Simulation summary

tetragonal Co2 Fe1 Mg4 in I4/mmm (at the lattice parameters of FeCo2Al4) was studied in PBEsol (remark: without LO-TO splitting), where its ω_max(Γ) equals 482 1/cm.

TiNi2Si2 in I4/mmm (at 10 GPa) was studied in PBEsol (remark: without LO-TO splitting), where its ω_max(Γ) equals 606 1/cm.

Within LDA, orthorhombic Cu1 Sb2 Sn1 in Cmmm (remark: without LO-TO splitting) is found to have an ω_max(Γ) of 212 1/cm.

hexagonal Sb1 Zn2 in P63/mmc was studied in LDA (remark: without LO-TO splitting), where its ω_max(Γ) equals 173 1/cm.

Within HSE06, tetragonal Cu1 Hf3 Rh2 in P4/mmm (remark: without LO-TO splitting) is found to have an ω_max(Γ) of 161 1/cm.

rhombohedral Al5 As5 Ga2 P2 in R3m was studied in PET-OMat-S (machine-learned potential) (remark: without LO-TO splitting), where its ω_max(Γ) equals 429 1/cm.

WAlO4 in Cmmm (-4.5% uniaxial strain along [001]) was studied in PET-OMat-S (machine-learned potential) (remark: doubtful: it relaxed to a cell whose proportions differ from the given one's by over 8%; without LO-TO splitting), where its ω_max(Γ) equals 846 1/cm.

InGaAl2Sb4 in P-42m was studied in PBEsol (remark: without LO-TO splitting), where its ω_max(Γ) equals 314 1/cm.

rhombohedral Co1 I3 in R-3 (P = 4.5 GPa) was studied in vdW-DF-cx (remark: without LO-TO splitting), where its ω_max(Γ) equals 252 1/cm.

cubic In2 Pd1 in Fm-3m was studied in PET-OMAD-S (machine-learned potential) (remark: without LO-TO splitting), where its ω_max(Γ) equals 151 1/cm.

Within r2SCAN, HfZrSi2O8 in I-4 (-2.4% biaxial strain in the (001) plane) (remark: without LO-TO splitting) is found to have an ω_max(Γ) of 941 1/cm. Experiment gives unstrained HfZrSi2O8 (alloy, I41/amd) a highest zone-centre phonon of 1014 cm⁻¹ (Raman spectroscopy).

monoclinic Hf1 Mg1 N4 Sc2 in P2/m (uniaxial strain ε = +2% along [100]) was studied in PET-OMAD-S (machine-learned potential) (remark: without LO-TO splitting), where its ω_max(Γ) equals 674 1/cm.

Within PBEsol, cubic Ba2 Ga1 Nb1 O6 in Fm-3m (biaxially strained by +3% in the (111) plane) (remark: without LO-TO splitting) is found to have an ω_max(Γ) of 719 1/cm.

Mg4BiSbN6 in Cm was studied in r2SCAN (remark: without LO-TO splitting), where its ω_max(Γ) equals 717 1/cm.

Within r2SCAN+D3(BJ), rhombohedral O2 Pd1 in R-3m (at the lattice parameters of NiO2) (remark: without LO-TO splitting) is found to have an ω_max(Γ) of 659 1/cm.

Ni3CuN in Pm-3m was studied in SOGGA11 (remark: without LO-TO splitting), where its ω_max(Γ) equals 521 1/cm.

Within HSE06, MgCuAl in Imma (remark: without LO-TO splitting) is found to have an ω_max(Γ) of 434 1/cm.

Within PET-OMat-S (machine-learned potential), monoclinic Cl5 Cr1 Li2 O1 in Cm (remark: without LO-TO splitting) is found to have an ω_max(Γ) of 945 1/cm.

Within PBEsol, tetragonal Ir1 Ta1 in P4/mmm (remark: without LO-TO splitting) is found to have an ω_max(Γ) of 179 1/cm.

Within MACE-MPA-0 (machine-learned potential), MgCa3O4 in P-43m (remark: without LO-TO splitting) is found to have an ω_max(Γ) of 438 1/cm.

Within HSE06+D3, triclinic Br1 C2 N1 O1 in P-1 (P = 4.5 GPa) (remark: without LO-TO splitting) is found to have an ω_max(Γ) of 2396 1/cm.

RbZn2BO3Br2 in R32 was studied in PBEsol (remark: without LO-TO splitting), where its ω_max(Γ) equals 1245 1/cm.

Within r2SCAN, Zr2Co in I4/mcm (remark: without LO-TO splitting) is found to have an ω_max(Γ) of 207 1/cm.

cubic Al1 Co1 Mn2 in F-43m (shear strain of +3% between the [110] and [001] directions) was studied in r2SCAN (remark: without LO-TO splitting), where its ω_max(Γ) equals 353 1/cm.

Ag2CuSiTe4 in I-42m (+2% uniaxial strain along [001]) was studied in PBEsol (remark: without LO-TO splitting), where its ω_max(Γ) equals 319 1/cm.

tetragonal Ge1 Si1 Ti2 Zr2 in P4mm (biaxially strained by +1% in the (001) plane) was studied in PBEsol (remark: without LO-TO splitting), where its ω_max(Γ) equals 344 1/cm.

Within HSE12+SOC, B2 AuMg in Pm-3m (+2.25% equibiaxial strain in (001), other strain components zero) (remark: without LO-TO splitting) is found to have an ω_max(Γ) of 182 1/cm.

ScInW2N6 in Pm (-3% biaxial strain in the (100) plane, other dimensions held) was studied in HSEsol (remark: without LO-TO splitting), where its ω_max(Γ) equals 1052 1/cm.

Within rev-vdW-DF2, 2H-SnS2 (uniaxial strain ε = +1.6% along [11-20]) (remark: without LO-TO splitting) is found to have an ω_max(Γ) of 324 1/cm. When unstrained SnS2 (P-3m1) is measured, the highest zone-centre phonon is 339 cm⁻¹ (single crystal, room-temperature far-infrared reflectivity).

Within r2SCAN, orthorhombic ordered Cd0.75Zn0.25Se in Amm2 (shear strain of +1.2% between the [010] and [100] directions) (remark: without LO-TO splitting) is found to have an ω_max(Γ) of 195 1/cm.

In4N2PSb in P3m1 (-1% biaxial strain in the (0001) plane) was studied in CHGNet 0.3.0 (machine-learned potential) (remark: doubtful: it relaxed to a cell whose proportions differ from the given one's by over 8%; without LO-TO splitting), where its ω_max(Γ) equals 401 1/cm.

delafossite PdCoO2 in R-3m was studied in LDA (remark: without LO-TO splitting), where its ω_max(Γ) equals 708 1/cm. As measured, PdCoO2 (R-3m) has a highest zone-centre phonon of 730 cm⁻¹ (delafossite, single crystal).